LaNi$_{2}$SnSi (I4mm) was studied in DFT-PBE, where its unit-cell parameter a equals 4.280 angstrom, its c-axis lattice parameter equals 10.22 angstrom, its crystallographic density D$_{x}$ equals 7.148 g/cm³ and its mean nearest-neighbour distance equals 2.538 angstrom.
Within DFT-r2SCAN, ordered W$_{0.75}$Mo$_{0.25}$O$_{3}$ (I4mm) (under uniaxial strain of -0.8% in the [110] direction) is found to have a unit-cell parameter a of 7.496 angstrom, a c-axis lattice parameter of 7.980 angstrom, a crystallographic density D$_{x}$ of 6.219 g/cm³, a mean nearest-neighbour distance of 1.818 angstrom, a shortest bond length from Mo to its first coordination sphere of 1.720 angstrom and a distance from Mo to its farthest first-shell neighbor of 1.892 angstrom.
Within DFT-PBE, SnTiO$_{4}$ (Pmn2$_{1}$) is found to have a unit-cell parameter a of 3.104 angstrom, a b-axis length of 9.502 angstrom, a c-axis lattice parameter of 4.738 angstrom, a crystallographic density D$_{x}$ of 5.480 g/cm³ and a mean nearest-neighbour distance of 2.008 angstrom.
Mn$_{2}$HfTiO$_{6}$ (R3) (+0.5% (0001) biaxial strain) was studied in DFT (LDA), where its unit-cell parameter a equals 5.152 angstrom, its c-axis lattice parameter equals 13.89 angstrom, its crystallographic density D$_{x}$ equals 6.745 g/cm³, its mean nearest-neighbour distance equals 1.973 angstrom, its shortest bond length from O to its first coordination sphere equals 1.914 angstrom and its distance from O to its farthest first-shell neighbor equals 2.228 angstrom.
Ta$_{5}$MoC$_{6}$ (C2/m) (pressurized to 5 GPa) was studied in DFT-PBEsol, where its unit-cell parameter a equals 16.18 angstrom, its b-axis length equals 3.117 angstrom, its c-axis lattice parameter equals 5.394 angstrom, its crystallographic density D$_{x}$ equals 13.89 g/cm³, its mean nearest-neighbour distance equals 2.196 angstrom and its shortest bond length from Mo to its first coordination sphere equals 2.199 angstrom.
FePtNi$_{6}$ (Fm$\bar{3}$m) was studied in DFT-PBEsol, where its unit-cell parameter a equals 7.100 angstrom, its crystallographic density D$_{x}$ equals 11.19 g/cm³, its mean nearest-neighbour distance equals 2.510 angstrom, its shortest bond length from Ni to its first coordination sphere equals 2.510 angstrom and its distance from Ni to its farthest first-shell neighbor equals 2.510 angstrom.
ordered Sc$_{0.25}$In$_{0.75}$N (Pm$\bar{3}$m) was studied in DFT-PBEsol, where its unit-cell parameter a equals 4.613 angstrom, its crystallographic density D$_{x}$ equals 7.534 g/cm³, its mean nearest-neighbour distance equals 2.307 angstrom, its shortest bond length from N to its first coordination sphere equals 2.307 angstrom and its distance from N to its farthest first-shell neighbor equals 2.307 angstrom.
VNbO$_{4}$ (P$\bar{4}$2$_{1}$m) (-1.6% (110) biaxial strain) was studied in DFT-PBEsol, where its unit-cell parameter a equals 4.656 angstrom, its c-axis lattice parameter equals 5.801 angstrom, its crystallographic density D$_{x}$ equals 5.489 g/cm³, its mean nearest-neighbour distance equals 1.944 angstrom, its shortest bond length from Nb to its first coordination sphere equals 1.946 angstrom and its distance from Nb to its farthest first-shell neighbor equals 2.040 angstrom.
Within r2SCAN+D3(BJ), CuBiSeCl$_{2}$ (Cmcm) (+1.6% (001) biaxial strain) is found to have a unit-cell parameter a of 4.166 angstrom, a b-axis length of 12.91 angstrom, a c-axis lattice parameter of 8.597 angstrom, a crystallographic density D$_{x}$ of 6.067 g/cm³, a mean nearest-neighbour distance of 2.599 angstrom and a shortest bond length from Cl to its first coordination sphere of 2.786 angstrom.
Within DFT (LDA), MgBe2As2 (P-3m1) is found to have a unit-cell parameter a of 3.736 angstrom, a c-axis lattice parameter of 6.343 angstrom, a crystallographic density D$_{x}$ of 4.162 g/cm³ and a mean nearest-neighbour distance of 2.363 angstrom. In experiments on MgBe2As2 (P-3m1), a = 3.781 Å (Guinier powder X-ray diffraction).
Within DFT-PBEsol, Al$_{2}$Mo (P$\bar{3}$m1) is found to have a unit-cell parameter a of 4.375 angstrom, a c-axis lattice parameter of 2.689 angstrom, a crystallographic density D$_{x}$ of 5.583 g/cm³ and a mean nearest-neighbour distance of 2.597 angstrom.
Within DFT-r2SCAN, orthorhombic ruthenium diboride (under uniaxial strain of +2% in the [001] direction) is found to have a unit-cell parameter a of 2.861 angstrom, a b-axis length of 4.623 angstrom, a c-axis lattice parameter of 4.117 angstrom, a crystallographic density D$_{x}$ of 7.484 g/cm³, a mean nearest-neighbour distance of 1.930 angstrom and a shortest bond length from Ru to its first coordination sphere of 2.179 angstrom. In experiments on RuB2 (Pmmn), a = 2.865 Å (neutron powder diffraction, on the paper's own axes). In experiments on unstrained RuB2 (Pmmn), the density is 7.567 g/cm³ (X-ray).
Within DFT-PBE, Hf$_{9}$V$_{4}$As (P6$_{3}$/mmc) is found to have a unit-cell parameter a of 8.554 angstrom and a c-axis lattice parameter of 8.625 angstrom.
CrMnB$_{8}$ (C2/m) was studied in DFT-PBEsol, where its unit-cell parameter a equals 7.138 angstrom, its b-axis length equals 2.876 angstrom, its c-axis lattice parameter equals 7.128 angstrom, its crystallographic density D$_{x}$ equals 4.440 g/cm³, its mean nearest-neighbour distance equals 1.784 angstrom and its lattice parameter β (conventional cell) equals 98.54 °.
Within rev-vdW-DF2, germanium(II) fluoride (P2$_{1}$2$_{1}$2$_{1}$) is found to have a unit-cell parameter a of 4.610 angstrom, a b-axis length of 5.194 angstrom, a c-axis lattice parameter of 7.965 angstrom, a crystallographic density D$_{x}$ of 3.853 g/cm³ and a mean nearest-neighbour distance of 1.905 angstrom. Measurements on GeF2 (P212121) find a = 4.682, b = 5.158, c = 8.312 Å (diffraction, on the paper's own axes) and a density of 3.64 g/cm³ (orthorhombic, 298 K).
Within DFT-PBE, Li2TaNbO6 (C2) is found to have a unit-cell parameter a of 5.098 angstrom, a b-axis length of 9.723 angstrom, a c-axis lattice parameter of 5.146 angstrom, a crystallographic density D$_{x}$ of 5.082 g/cm³, a mean nearest-neighbour distance of 1.984 angstrom and a lattice parameter β (conventional cell) of 100.5 °.
Within PBE+D3(BJ), BiSbTe$_{2}$ (P3m1) (-1.2% (0001) biaxial strain) is found to have a unit-cell parameter a of 4.308 angstrom, a c-axis lattice parameter of 23.89 angstrom, a crystallographic density D$_{x}$ of 7.602 g/cm³, a mean nearest-neighbour distance of 3.049 angstrom, a shortest bond length from Te to its first coordination sphere of 3.002 angstrom and a distance from Te to its farthest first-shell neighbor of 3.387 angstrom.
Within DFT-PBEsol, MoIn$_{4}$ (Immm) (pressurized to 2 GPa) is found to have a unit-cell parameter a of 4.670 angstrom, a b-axis length of 6.053 angstrom, a c-axis lattice parameter of 8.027 angstrom, a crystallographic density D$_{x}$ of 8.128 g/cm³, a mean nearest-neighbour distance of 2.752 angstrom and a mean distance between the indium site and the 7 closest atoms of 2.896 angstrom.
Within DFT-PBE, BiFe₂O₆Ti (R3) (at a pressure of 6 GPa) is found to have a unit-cell parameter a of 5.288 angstrom, a c-axis lattice parameter of 14.04 angstrom, a crystallographic density D$_{x}$ of 6.807 g/cm³, a mean nearest-neighbour distance of 1.986 angstrom, a shortest bond length from Fe to its first coordination sphere of 1.958 angstrom and a distance from Fe to its farthest first-shell neighbor of 2.163 angstrom.
ordered TaAs$_{0.5}$P$_{0.5}$ (Imm2) (-1.5% (001) biaxial strain) was studied in DFT-PBE, where its unit-cell parameter a equals 3.328 angstrom, its b-axis length equals 3.369 angstrom, its c-axis lattice parameter equals 11.77 angstrom, its crystallographic density D$_{x}$ equals 11.77 g/cm³, its mean nearest-neighbour distance equals 2.546 angstrom and its shortest bond length from As to its first coordination sphere equals 2.593 angstrom.
ordered AlAs$_{0.75}$Sb$_{0.25}$ (Pmm2) (-2.4% (100) biaxial strain) was studied in DFT-PBE, where its unit-cell parameter a equals 4.208 angstrom, its b-axis length equals 8.096 angstrom, its c-axis lattice parameter equals 5.702 angstrom, its crystallographic density D$_{x}$ equals 3.885 g/cm³, its mean nearest-neighbour distance equals 2.474 angstrom and its shortest bond length from Sb to its first coordination sphere equals 2.622 angstrom.
Ca$_{2}$AlVO$_{6}$ (Fm$\bar{3}$m) (pressurized to 6 GPa) was studied in DFT-r2SCAN, where its unit-cell parameter a equals 7.384 angstrom, its crystallographic density D$_{x}$ equals 4.191 g/cm³, its mean nearest-neighbour distance equals 1.998 angstrom and its mean distance between the vanadium site and the 6 closest atoms equals 1.844 angstrom.
Within DFT-PBEsol, AlCu$_{2}$InO$_{4}$ (P$\bar{3}$m1) (-1.6% (0001) biaxial strain) is found to have a unit-cell parameter a of 3.018 angstrom, a c-axis lattice parameter of 11.67 angstrom, a crystallographic density D$_{x}$ of 6.003 g/cm³, a mean nearest-neighbour distance of 1.900 angstrom, a shortest bond length from Cu to its first coordination sphere of 1.848 angstrom and a distance from Cu to its farthest first-shell neighbor of 1.858 angstrom.
NaLiTa$_{2}$S$_{6}$ (R32) (pressurized to 10 GPa) was studied in DFT-PBEsol, where its unit-cell parameter a equals 6.350 angstrom, its c-axis lattice parameter equals 15.34 angstrom, its crystallographic density D$_{x}$ equals 5.433 g/cm³, its mean nearest-neighbour distance equals 2.344 angstrom, its shortest bond length from Ta to its first coordination sphere equals 2.340 angstrom and its distance from Ta to its farthest first-shell neighbor equals 2.384 angstrom.